First-principles data

r²SCAN run on cubic double perovskite MgSr2TeO6 finished: volume per atom = 12.4 Å3/atom
optB88-vdW run on Ge2BiSb3Te8 (R3m, #160), under biaxial strain of +1.5% in the (0001) plane finished: volume per atom = 33.9 Å3/atom
SCAN run on HfSi2 (P6/mmm, #191) finished: volume per atom = 15.9 Å3/atom [experimental value: HfSi2 (Cmcm): volume = 16.23 Å³/atom (diffraction)]
MACE-MPA-0 (machine-learned potential) run on rutile-type RuO2 finished: volume per atom = 11.0 Å3/atom [experimental value: volume = 10.46 Å³/atom (diffraction)]
GGA-PBEsol run on In6GeS (P-6m2, #187) finished: volume per atom = 30.1 Å3/atom
PET-OMat-S (machine-learned potential) run on Ag3Cu2NiSn2 (Pm, #6), under biaxial strain of +3% in the (001) plane finished: volume per atom = 17.2 Å3/atom
GGA-PBE run on MnZn (Pm-3m, #221) finished: volume per atom = 13.4 Å3/atom [experimental value: volume = 14.47 Å³/atom (diffraction)]
GGA-PBEsol run on La4ZnAs4O (P-43m, #215), under biaxial strain of -1.5% in the (001) plane finished: volume per atom = 24.0 Å3/atom
DFT-LDA run on TiMoRu2N2 (P4mm, #99) finished: volume per atom = 11.5 Å3/atom
DFT-LDA run on FePdAs2Se2 (P21, #4) finished: volume per atom = 16.7 Å3/atom
rVV10 run on W2SeTe3 (P-3m1, #164) finished: volume per atom = 25.2 Å3/atom
GGA-PBEsol run on WP2 (C2/m, #12), [001] axis strained uniaxially by +2% finished: volume per atom = 14.6 Å3/atom [experimental value: unstrained WP2 (C2/m): volume = 14.60 Å³/atom (diffraction)]
GGA-PBE run on Al3PAs2 (P3m1, #156), [11-20] axis strained uniaxially by -3% finished: volume per atom = 22.3 Å3/atom
MACE-MPA-0 (machine-learned potential) run on InBAlN3 (P21, #4) finished: volume per atom = 10.1 Å3/atom
MEAM (force field) run on Fe2Co3Ni3 (Pmmm, #47), [100] axis strained uniaxially by +2.4% finished: volume per atom = 11.3 Å3/atom
PBE+U run on CsMnV2O7 (P2/c) finished: volume per atom = 14.2 Å3/atom